{"formula": "Li2TaNbO6", "sg": "Amm2", "xc": "DFT-PBE", "atomic volume [Å³ per atom]": 14.4}
{"formula": "B2NSb", "sg": "Amm2", "xc": "r²SCAN+D3(BJ)", "electronic DOS in a window of about ±0.4 eV centered on the Fermi energy [states/eV per atom]": 0.258}
{"formula": "Pt3Cd3Ga2", "sg": "Pmm2", "xc": "DFT-PBE", "unit-cell edge length a [Å]": 4.181, "unit cell dimension b [Å]": 7.290, "theoretical density [g/cm³]": 11.89, "nearest-neighbor distance averaged over all atoms [Å]": 2.625, "shortest Ga–neighbor distance in the first coordination shell [Å]": 2.431, "maximum distance from Ga to its first-shell neighbors [Å]": 2.925}
{"formula": "ZrMoN2", "sg": "P-6m2", "case": "at 7.5 gigapascals", "xc": "DFT-PBEsol", "atomic volume [Å³ per atom]": 10.5}
{"formula": "As8Se3S", "sg": "P3m1", "xc": "DFT (LDA)", "remark": "doubtful: it includes the strain energy of another functional's geometry", "formation energy from the elements [eV/atom]": -0.08}
{"formula": "Ti3WAl8", "sg": "Amm2", "xc": "DFT-PBE", "electronic DOS in a window of about ±0.4 eV centered on the Fermi energy [states/eV per atom]": 0.528}
{"formula": "sodium niobate", "sg": "Amm2", "xc": "DFT-PBE", "remark": "doubtful: it includes the strain energy of another functional's geometry", "formation energy from the elements [eV/atom]": -2.56, "expt.": "NaNbO3 (Pbcm): formation enthalpy -1315.9 kJ/mol (298 K)"}
{"formula": "β-Sn3N4", "sg": "P63/m", "xc": "DFT-PBEsol", "atomic volume [Å³ per atom]": 16.6}
{"formula": "VW2MoSi8", "sg": "P2/m", "case": "-2% (010) biaxial strain", "xc": "PET-MAD-S 1.6 (machine-learned potential)", "energy relative to the unstrained structure [meV atom⁻¹]": 18.38, "average in-plane stress (tensile positive) [GPa]": -11.92}
{"formula": "Ti3VO8", "sg": "P-4m2", "case": "under uniaxial strain of -1.5% in the [001] direction", "xc": "DFT-PBE", "average lateral strain [%]": 0.422}
{"formula": "AuTe2I", "sg": "Pmma", "case": "+1.5% biaxial strain in the (010) plane", "xc": "DFT-PBEsol", "atomic volume [Å³ per atom]": 30.5, "expt.": "unstrained AuTe2I (Pmma): volume 30.24 Å³/atom (diffraction)"}
{"formula": "VWS2Se2", "case": "two-dimensional crystal", "xc": "DFT-PBEsol", "computed band gap [eV]": 0.00}
{"formula": "BaSrHf2O6", "sg": "P4/mmm", "case": "(110) plane strained biaxially by +3%, remaining dimensions unchanged", "xc": "DFT (LDA)", "computed minimum direct band gap [eV]": 3.504}
{"formula": "FeCoNi2B2", "sg": "Fmm2", "case": "under uniaxial strain of -1.2% in the [010] direction", "xc": "DFT-PBEsol", "electronic DOS in a window of about ±0.2 eV centered on the Fermi energy [states/eV per atom]": 0.958, "spin polarisation in the vicinity of the Fermi level [%]": -35.44, "largest local magnetic moment (spin contribution) [Bohr magnetons]": 1.679, "energy relative to the unstrained structure [meV atom⁻¹]": 1.048, "uniaxial stress (tension positive) [GPa]": -3.350}
{"formula": "Mg5CdO6", "sg": "C2/m", "case": "(001) plane strained biaxially by +1.5%, remaining dimensions unchanged", "xc": "DFT-PBE", "computed band gap [eV]": 2.76}
{"formula": "MgCdZn6S8", "sg": "P-42m", "xc": "DFT-PBE", "lowest zone-centre optic mode frequency (negative when imaginary) [cm-1]": 65.60, "mean clamped-ion dielectric constant": 5.684, "mean long-wavelength refractive index": 2.384}
{"formula": "PdPtNi", "sg": "P3m1", "xc": "EAM (force field)", "lowest zone-centre optic mode frequency (negative when imaginary) [cm-1]": 72.40}
{"formula": "In2Ga3Al3N8", "sg": "Pm", "xc": "DFT-PBEsol", "electron effective mass [m_e]": 0.18}
{"formula": "SrSO3", "sg": "P21/m", "xc": "DFT (LDA)", "atomic volume [Å³ per atom]": 13.1}
{"formula": "hexagonal tungsten mononitride", "sg": "P-6m2", "xc": "DFT-PBEsol", "atomic volume [Å³ per atom]": 10.1, "expt.": "volume 10.23 Å³/atom (diffraction)"}
{"formula": "chalcopyrite magnesium silicon phosphide", "xc": "PBE+D3", "electron effective mass [m_e]": 0.35}
{"formula": "TiNb3CN3", "sg": "P4/mmm", "case": "-1% (001) biaxial strain", "xc": "DFT-PBEsol", "average in-plane stress (tensile positive) [GPa]": -7.583}
{"formula": "LiCl", "sg": "P63mc", "case": "-2.4% biaxial strain in the (0001) plane", "xc": "DFT-PBE", "energy relative to the unstrained structure [meV atom⁻¹]": 3.132, "average in-plane stress (tensile positive) [GPa]": -1.053}
{"formula": "Sc3InN4", "sg": "C2/c", "xc": "DFT-r2SCAN", "formation energy from the elements [eV/atom]": -1.60}
{"formula": "CsLiSnN2", "sg": "P-4m2", "xc": "DFT-PBEsol", "unit-cell edge length a [Å]": 3.743, "c-axis lattice parameter [Å]": 6.778, "theoretical density [g/cm³]": 5.010, "nearest-neighbor distance averaged over all atoms [Å]": 2.299}
{"formula": "InGaS2", "sg": "P-6m2", "case": "in the unit cell of InGaSe2", "xc": "r²SCAN+D3(BJ)-ATM", "computed band gap [eV]": 1.01}
{"formula": "HfV2MoN4", "sg": "P2/m", "xc": "SevenNet-l3i5 (machine-learned potential)", "remark": "without LO-TO splitting", "maximum zone-center phonon frequency (no LO-TO splitting) [cm-1]": 609}
{"formula": "Y4GaN5", "sg": "R-3m", "xc": "AM05", "atomic volume [Å³ per atom]": 13.3}
{"formula": "SnGe9Si6", "sg": "P3m1", "case": "-2.4% (0001) biaxial strain", "xc": "CHGNet 0.3.0 (machine-learned potential)", "atomic volume [Å³ per atom]": 22.7}
{"formula": "Hf2SSe3", "sg": "P-3m1", "case": "ordered, space group P-3m1, 25% unlike pairs", "xc": "PBE+D3(BJ)", "atomic volume [Å³ per atom]": 23.5}
{"formula": "NbWSe3Te", "sg": "P3m1", "case": "-1% uniaxial strain along [1-100]", "xc": "r²SCAN+D3(BJ)", "unit-cell edge length a [Å]": 3.415, "c-axis lattice parameter [Å]": 13.15, "theoretical density [g/cm³]": 7.970, "nearest-neighbor distance averaged over all atoms [Å]": 2.589, "shortest W–neighbor distance in the first coordination shell [Å]": 2.538, "maximum distance from W to its first-shell neighbors [Å]": 2.718}
{"formula": "Sn2GeSiO8", "sg": "C2", "case": "+3% strain along the [100] axis, no transverse cell relaxation", "xc": "RPBE", "computed minimum direct band gap [eV]": 2.425}